Calculated properties

Q: What does r²SCAN give for ReFe2Si (I4/mmm, No. 139)?
A: The atomic volume is 12 Å3/atom.

Task: estimate the r2SCAN+rVV10 result for As4O6 (Cmcm, No. 63).
Answer: atomic volume 21 Å3/atom
As measured, As4O6 (P21/c) has a volume of 15.74 Å³/atom (diffraction).

Q: What does r²SCAN give for Ba2La3Al2O9 (I4/mmm)?
A: The atomic volume is 14 Å3/atom.

Task: estimate the r²SCAN result for SnNaN (P4/nmm, No. 129).
Answer: atomic volume 20 Å3/atom
Measurements on SnNaN (P63mc) find a volume of 17.44 Å³/atom (220 K, diffraction).

Q: What does r²SCAN give for SeO2 (Pmc21, No. 26)?
A: The atomic volume is 15 Å3/atom.
When SeO2 (P42/mbc) is measured, the volume is 14.75 Å³/atom (286 K, diffraction).

Task: estimate the HSE06+D3 result for ZnCuAgSiTe4 (I-4, No. 82).
Answer: atomic volume 27 Å3/atom

Task: estimate the r²SCAN result for Be5TiN4 (Pmmn).
Answer: atomic volume 7 Å3/atom

Q: What does r2SCAN+rVV10 give for K8Mg7RuF24 (Pm-3m)?
A: The atomic volume is 13 Å3/atom.

Task: estimate the r2SCAN+rVV10 result for Sn10Sr7As12 (P-1, No. 2).
Answer: atomic volume 28 Å3/atom

Task: estimate the r²SCAN result for AgY5Lu6O18 (P-1, No. 2).
Answer: atomic volume 14 Å3/atom

Q: What does r2SCAN+U give for KFeP2O7 (P21/c)?
A: The atomic volume is 13 Å3/atom.
Experimentally, it has a volume of 13.10 Å³/atom (diffraction).

Q: What does r2SCAN+rVV10 give for Sn2Te5 (C2/m, No. 12)?
A: The atomic volume is 35 Å3/atom.